Computed values

Sb$_{2}$Te$_{2}$O$_{7}$ [C2/m]; DFT (r2SCAN); theoretical smallest valence-to-conduction band gap at the same k-point 2.833 eV
CaAuZn2Si [I4mm]; GAM; mean atomic volume 19.4 Å³/atom
RbHg$_{2}$InSe$_{4}$ [I222]; r2SCAN+rVV10; mean atomic volume 31.1 Å³/atom
AlGaV$_{2}$O$_{8}$ [C2/m]; rVV10; theoretical band gap 3.08 eV
Zr2WTiSi4 [Pm]; DFT (LDA); N(E) within ~0.2 eV of E$_{F}$ 0.551 states/eV per atom
ThOsH$_{6}$ [R$\bar{3}$m]; DFT (r2SCAN); mean atomic volume 8.7 Å³/atom
CsRbSc$_{2}$O$_{4}$ [P$\bar{6}$m2]; DFT-PBEsol; frequency of the lowest Γ-point optical mode (negative values denote imaginary frequencies) 56.41 cm-1; mean clamped-ion dielectric constant 4.402; polarization-averaged long-wavelength refractive index 2.098; birefringence n$_{∥}$ − n$_{⊥}$ relative to the optic axis -0.115
chalcopyrite CuInS2 [I-42d]; PET-MAD-S 1.6 (machine-learned potential) (remark: without LO-TO splitting); maximum zone-center phonon frequency (no LO-TO splitting) 316 cm-1; vs experiment: highest zone-centre phonon = 328 cm⁻¹ (infrared spectroscopy)